DFT results

Calculations on a neutral Pt vacancy defect (Vac_Pt) (next to 4 Al, 4 Mn and 4 Ti) in Ti2MnPt2PdAl2 in P-4m2, tetragonal (32-atom cell) with BEEF-vdW yield an average DOS within approximately ±0.4 eV of the Fermi level of 0.573 states/eV per atom.
Calculations on a neutral Cu vacancy defect (Vac_Cu) in Pd2CuIn in P4/mmm, tetragonal (32-atom cell) with r2SCAN yield an average DOS within approximately ±0.4 eV of the Fermi level of 0.246 states/eV per atom.
Calculations on CrCo5Al4 in P4/mmm with HSE06 yield an average DOS within approximately ±0.2 eV of the Fermi level of 0.163 states/eV per atom, a spin polarization near the Fermi level of 45.99 % and a largest local spin magnetic moment μ_spin of 1.646 Bohr magnetons.
With HSE06, we obtain for BaCaCoN2 in C2/m, monoclinic a largest local spin magnetic moment μ_spin of 1.603 Bohr magnetons.
Calculations on HfZr2Ti5N4 in Pmm2 with SCAN+rVV10 yield an average DOS within approximately ±0.4 eV of the Fermi level of 0.491 states/eV per atom.
With PBEsol+D3(BJ), we obtain for Ca substituting for Rb (Ca_Rb) in Rb2CdSnCl6 in R-3, rhombohedral (1 in 8) a calculated largest gap near EF of 1.988 eV and a calculated energy gap between occupied and unoccupied states of 0.000 eV.
With revM06, we obtain for Se substituting for Te (Se_Te) in BeCd3Te4 in P-43m, cubic (1 in 16) a calculated largest gap near EF of 3.444 eV and a calculated energy gap between occupied and unoccupied states of 3.444 eV.
Calculations on Y4SiAs2Se in I-4m2 with MACE-MPA-0 (machine-learned potential) (remark: without LO-TO splitting) yield a highest phonon wavenumber at q = 0 (without LO–TO splitting) of 257 cm^-1.
With HSEsol, we obtain for Sr2MgPd4Si3 in P-4m2 an average DOS within approximately ±0.4 eV of the Fermi level of 0.398 states/eV per atom.
Calculations on Fe substituting for Ir (Fe_Ir) (site 5 of 5) in Nb5Ir7 in Pmm2, orthorhombic (1 in 14) with PBEsol yield an energy of substitution of 0.92 eV.
Calculations on Sc3Pt3CuGe2 (10-10) in P-62m, hexagonal (22.7 Å film) with PBEsol yield an E_vac − EF of 3.93 eV.
Calculations on neutral antisite Br on the P sublattice (Br_P) in Zn2PBr in I-42d, tetragonal (32-atom cell, from the pure elements) with HSE06 (remark: doubtful: it includes the strain energy of another functional's geometry) yield a formation energy E_f of 3.33 eV.
Calculations on Zn substituting for Tl (Zn_Tl) in NaSr2TlCl6 in R3, rhombohedral (1 in 4) with HSE06 yield a calculated largest gap near EF of 2.407 eV, a calculated energy gap between occupied and unoccupied states of 1.604 eV, a cell spin magnetic moment of 1 Bohr magnetons and a largest local spin magnetic moment μ_spin of 0.445 Bohr magnetons.
With PBEsol, we obtain for HgZnSe2 (110) in I-42d, tetragonal (8.3 Å film) a CBM depth below vacuum of 4.42 eV.
Calculations on Ca substituting for Fe (Ca_Fe) in FeIr3 in P4/mmm, tetragonal (1 in 8) with r2SCAN (remark: doubtful) yield an energy of substitution of 0.90 eV.
Calculations on BaSrAg2Sb2Se6 in Pm, monoclinic with r2SCAN yield a cell volume per atom of 27.6 Å³/atom.
Calculations on CoCu5Al4 in C2/m, monoclinic with r2SCAN yield an average DOS within approximately ±0.2 eV of the Fermi level of 0.343 states/eV per atom, a spin polarization near the Fermi level of -25.99 % and a largest local spin magnetic moment μ_spin of 1.663 Bohr magnetons.
With LAK, we obtain for Cs2MgCrH6 in P-3m1, trigonal a formation energy per atom of -0.28 eV per atom.
With r2SCAN, we obtain for Fe6BGe2 in P-62m a net spin moment of 1.53 μB per atom.
Calculations on Pt substituting for Au (Pt_Au) (5-fold site) in La2IrAu3Ga4 in C222, orthorhombic (1 in 9) with PBEsol yield an average DOS within approximately ±0.4 eV of the Fermi level of 0.573 states/eV per atom.
Calculations on Sc4SnC2Se (11-20) in P-6m2, hexagonal (6.8 Å film) with PBEsol yield a surface formation energy of 1.50 J/m².
Calculations on LaPt4Ni in P6/mmm, hexagonal with PBEsol yield a bulk elastic modulus of 198 GPa.
With HSE06, we obtain for Mg2AgF5 in Cmcm, orthorhombic an a-axis length of 3.897 Å, a unit cell dimension b of 10.31 Å and a length of lattice vector c of 10.10 Å.
Calculations on the (100) surface of Hf2WIrO8 in Cmm2 (10.2 Å film) with LDA yield an average DOS within approximately ±0.2 eV of the Fermi level of 0.408 states/eV per atom.
Calculations on the neutral N self-interstitial (N_i) in Mn6CN2 in P-31m, trigonal (27-atom cell) with r2SCAN yield an average DOS within approximately ±0.4 eV of the Fermi level of 0.463 states/eV per atom, a spin polarization near the Fermi level of -3.67 %, a cell spin magnetic moment of 43.7 Bohr magnetons and a largest local spin magnetic moment μ_spin of 2.491 Bohr magnetons.
With DD-r2SCANH, we obtain for Ta substituting for Mg (Ta_Mg) in NiAs-type MgTe (1 in 36) (remark: doubtful) a calculated largest gap near EF of 1.020 eV. Measurements on undoped MgTe (F-43m) find a band gap of 3.6 eV.
With LDA, we obtain for NbCu2 (100) in I4/mmm, tetragonal (8.1 Å film) (remark: doubtful: it includes the strain energy of another functional's geometry) a surface formation energy of 2.42 J/m².
Calculations on the (110) surface of CaLa2Zn in P4mm (12.9 Å film) with HSE06 (remark: doubtful: it includes the strain energy of another functional's geometry) yield a surface formation energy of 0.66 J/m².
Calculations on Ba2SrCl6 in P-62m, hexagonal with HSE06 yield a calculated largest gap near EF of 5.711 eV and a calculated energy gap between occupied and unoccupied states of 5.711 eV.
Calculations on Rh5Ni4 (101) in I4/mmm, tetragonal (6.6 Å film) with r2SCAN yield an E_vac − EF of 4.80 eV.
With r2SCAN, we obtain for KNaPuCl6 in Cm, monoclinic (remark: doubtful: the cell isn't fully relaxed) a cell volume per atom of 29.4 Å³/atom.
Calculations on Zr3Ta2AlC2 (11-20) in P3m1, trigonal (4.7 Å film) with HSE06 yield a calculated VBM–CBM gap of 0.00 eV.